Computed values

In3SbTe2 (space group P-3m1)
functional: SCAN
electronic density of states near the Fermi level (within about 0.2 eV): 0.285 states/eV per atom

ordered V3W0.5Mo0.5 (space group Amm2, no. 38)
functional: hybrid DFT (HSE06)
theoretical bandgap energy: 0.00 eV

BAl3N2As2 (space group P3m1, no. 156)
functional: DFT (r2SCAN)
remark: without LO-TO splitting
highest-frequency Γ mode without LO–TO splitting: 793 cm-1

Sc5GaN6 (space group Cm, no. 8)
functional: TM
GaN–ScN mixing energy (F-43m endmembers as reference): 40.13 meV atom⁻¹

Cd3Ga2 (space group P-3m1, no. 164)
functional: DFT-PBEsol
remark: without LO-TO splitting
highest-frequency Γ mode without LO–TO splitting: 143 cm-1

Pt2AuCu5 (space group I4/mmm, no. 139)
functional: DFT (r2SCAN)
lattice parameter a: 5.465 Å
unit cell dimension c: 7.130 Å
ρ_calc: 14.11 g cm⁻³
mean nearest-neighbour (NN) spacing: 2.629 Å

LiZrPtIn (space group F-43m)
functional: vdW-DF3-opt2
directionally averaged hole effective mass (harmonic mean): 0.744 m_e
G_VRH: 64.57 GPa
Hill Young's modulus EH: 165.6 GPa
elastic tensor component C11: 175.9 GPa
elastic tensor component C12: 101.8 GPa

CsCuC2 (space group P4/mmm, no. 123)
functional: hybrid DFT (HSE06)
remark: without LO-TO splitting
highest-frequency Γ mode without LO–TO splitting: 2030 cm-1
expt.: CsCuC2 (P42/mmc): highest zone-centre phonon 1945 cm⁻¹ (powder, Raman)

NaCl-type tin monophosphide
functional: r2SCAN+SOC
electronic density of states near the Fermi level (within about 0.2 eV): 0.308 states/eV per atom
mean Fermi velocity ⟨vF⟩: 14.22 10⁵ m/s

Mg3ZrTi2Pd6 (space group Immm, no. 71)
functional: hybrid DFT (HSE06)
electronic density of states near the Fermi level (within about 0.4 eV): 0.575 states/eV per atom

WRuN (space group P2/m)
functional: rVV10
remark: doubtful: it includes the strain energy of another functional's geometry
ΔEf: 0.05 eV/atom

CdZrCu4 (space group F-43m, no. 216)
functional: DFT-PBEsol
atomic volume: 14.0 A^3/atom

MoFe3 (space group I4/mmm)
functional: DFT-PBEsol
remark: doubtful
speed of sound (longitudinal, polycrystalline): 6.658 km/s
isotropic aggregate VS: 3.682 km/s
Debye temperature ΘD from the average sound velocity: 543.6 K

PtF3 (space group R-3c)
functional: DFT (LDA)
theoretical bandgap energy: 0.00 eV

HfPd6Cd (space group P4/mmm)
functional: PET-OMat-S (machine-learned potential)
atomic volume: 16.3 A^3/atom

Mg2Pd2Sn (space group Immm, no. 71)
functional: DFT-PBEsol
electronic density of states near the Fermi level (within about 0.2 eV): 0.391 states/eV per atom